{"formula": "monoclinic Al₄Ni₇Pt", "sg": "No. 6", "xc": "r2SCAN meta-GGA", "density of states within about 0.4 eV of the Fermi level [states/eV per atom]": 0.576}
{"formula": "orthorhombic AgSbTe₂", "sg": "No. 38", "expt.": "AgSbTe2 (P4/mmm): volume = 27.91 Å³/atom (293 K, diffraction)", "xc": "DFT (PBEsol)", "volume [Å³/atom]": 26.6}